DFT results

Within r²SCAN+rVV10, SiTaTi (space group P4/nmm, tetragonal) (with the lattice vectors of ZrTiSi) is found to have a density of states N(E) averaged over approximately E$_F$ ± 0.2 eV of 0.540 states/eV per atom. Br$_6$Ca$_6$O$_2$S (space group P$\bar{3}$1m, trigonal) was studied in r²SCAN+D3(BJ)-ATM, where its low-frequency dielectric constant equals 11.0. Experiment gives unstrained Br3CsPb (Pnma) a volume of 39.66 Å³/atom (293 K, diffraction). Within GGA-PBEsol, Br$_3$CsPb (space group P4/mbm, tetragonal) ([001] axis strained uniaxially by -2%) is found to have a mean atomic volume of 38.9 Å^3/atom. CdPbSeTe (space group P3m1, trigonal) was studied in HSE06@PBE, where its calculated E$_g$ (direct) equals 1.474 eV. Ir$_3$RuS$_8$ (space group R$\bar{3}$, rhombohedral) was studied in GGA-PBEsol, where its density of states N(E) averaged over approximately E$_F$ ± 0.4 eV equals 0.611 states/eV per atom. Within HISS+SOC, C$_{12}$H$_{12}$N$_2$S$_2$ (space group P$\bar{1}$, triclinic) (P = 3 GPa) is found to have a calculated band gap of 3.52 eV. Within HSE06, AuCoO$_2$ (space group P6$_3$/mmc, hexagonal) ([0001] axis strained by -2.25%, remaining dimensions unchanged) is found to have a calculated E$_g$ (direct) of 2.315 eV, an energy relative to the unstrained structure of 9.220 meV atom⁻¹ and a uniaxial stress (tension positive) of -12.39 GPa. D019 Co$_3$W (+1.6% (10$\bar{1}$0) biaxial strain, out-of-plane dimension fixed) was studied in r²SCAN (remark: doubtful), where its energy relative to the unstrained structure equals 10.32 meV atom⁻¹ and its direction-averaged in-plane stress σ$_{ip}$ (positive for tension) equals 9.315 GPa. Li$_2$NbSe$_4$V (space group P$\bar{6}$m2, hexagonal) was studied in PET-OMat-S (machine-learned potential), where its mean atomic volume equals 17.8 Å^3/atom. Within N12-SX, Ag$_2$BaMgO$_8$V$_2$ (space group P$\bar{3}$, trigonal) is found to have a calculated band gap of 4.26 eV. NbO (space group Pm$\bar{3}$m, cubic) (+6.75% shear deformation between [001] and [110]) was studied in AM05, where its density of states N(E) averaged over approximately E$_F$ ± 0.2 eV equals 0.408 states/eV per atom, its energy relative to the unstrained structure equals 19.62 meV atom⁻¹ and its shear stress equals 7.423 GPa. CdS$_4$Zn$_3$ (space group P$\bar{4}$m2, tetragonal) was studied in r²SCAN-L, where its mean atomic volume equals 21.0 Å^3/atom. As measured, CaO3Zr (orthorhombic perovskite, Pnma) has a refractive index of 2.05 (at 589 nm, least principal value). CaO$_3$Zr (space group R$\bar{3}$c, rhombohedral) was studied in GGA-PBEsol, where its wavenumber of the lowest-lying optical phonon at the Brillouin zone centre (negative if imaginary) equals -139.0 cm⁻¹, its one-third of the trace of the high-frequency dielectric tensor equals 4.646, its direction-averaged n(0) equals 2.155 and its double refraction (n$_e$ − n$_o$) equals -0.041. Within evGW0@r²SCAN, MgSTe$_3$Zn$_3$ (space group Amm2, orthorhombic) is found to have a calculated E$_g$ (direct) of 1.808 eV. Within GAM, N$_8$Sc$_7$Y (space group R$\bar{3}$m, rhombohedral) is found to have a density of states N(E) averaged over approximately E$_F$ ± 0.4 eV of 0.043 states/eV per atom. MnO$_6$Pb$_2$W (space group C2/m, monoclinic) was studied in PBEsol+SOC, where its net spin moment equals 0.50 μB per atom.